Calculations on PdPb₂ in I4/mcm with PBE yield a volume of 24.4 Å³/atom. In experiments on PdPb2 (I4/mcm), the volume is 22.95 Å³/atom (diffraction).
Calculations on tetragonal CsO2 in I4/mmm with rVV10 yield a magnetic moment per atom of 0.33 μB/atom.
Calculations on erlichmanite (osmium disulfide) with r2SCAN+rVV10 yield a volume of 14.8 Å³/atom. In the lab, OsS2 (Pa-3) shows a volume of 14.79 Å³/atom (diffraction).
Calculations on AlB2-type manganese diboride with HSEsol yield a Mn spin moment of 3.40 μB. As measured, it has an ordered moment of 2.6 μB (for Mn, 77 K).
With HSE06+D3, we obtain for HoFeO3 in Pnma a volume of 10.9 Å³/atom. Experiment gives it a volume of 11.22 Å³/atom (diffraction).
Calculations on Ti5Si3 in P63/mcm with SCAN yield a cell length a of 7.442 angstrom and a length of lattice vector c of 5.103 angstrom. Measurements on Ti5Si3 (P63/mcm) find a = 7.47, c = 5.16 Å (D8_8, Mn5Si3 type).
With PBE, we obtain for CoPt₃ in Pm3̄m a Co spin moment of 2.12 μB and a Pt spin moment of 0.11 μB. Experimentally, it has an ordered moment of 1.64 μB (Cu3Au type, for Co, atomically ordered) and an ordered moment of 0.26 μB (for Pt, polarized neutron diffraction).
Calculations on CeB₆ (cerium hexaboride) in Pm3̄m with r2SCAN0 yield a magnetic moment per atom of 0.15 μB/atom.
Calculations on YAu₂ in I4/mmm with optB86b-vdW yield a cell length a of 3.711 angstrom and a length of lattice vector c of 8.999 angstrom. In experiments on it, a = 3.691, c = 8.959 Å (MoSi2 type).
Calculations on bcc iron in Im3̄m with LDA yield a C33 of 360 GPa, a C44 of 153 GPa and a C66 of 153 GPa. In the lab, it shows a C44 of 116 GPa (α, 298 K).
With SCAN, we obtain for scheelite strontium tungstate in I4₁/a a ΔEf of -2.88 eV atom⁻¹. Measurements on SrWO4 (I41/a) find a formation enthalpy of -398.3 kcal/mol (298 K).
With MS2, we obtain for rutile germania a volume of 9.3 Å³/atom. Measurements on it find a volume of 9.20 Å³/atom (diffraction).
With revTPSS, we obtain for half-Heusler titanium cobalt antimonide in F4̄3m a Ti spin moment of 0.00 μB and a Co spin moment of 0.00 μB.
Calculations on pyrite-type osmium diselenide (r²SCAN-relaxed geometry) with RPA yield a ΔEf of -0.29 eV atom⁻¹. In experiments on OsSe2 (Pa-3), the formation enthalpy is -120.1 kJ/mol (298.15 K).
Calculations on scheelite-type PWO in I4₁/a with HSE06 yield an optical permittivity ε_opt of 4.25. When it is measured, the electronic permittivity is 4.3 (single crystal, in the basal plane, 293 K, infrared reflectivity oscillator fit).
With RPBE, we obtain for tarapacaite (potassium chromate) (remark: it relaxed far from the starting structure; without LO-TO splitting) a highest phonon wavenumber at q = 0 (without LO–TO splitting) of 912 cm^-1.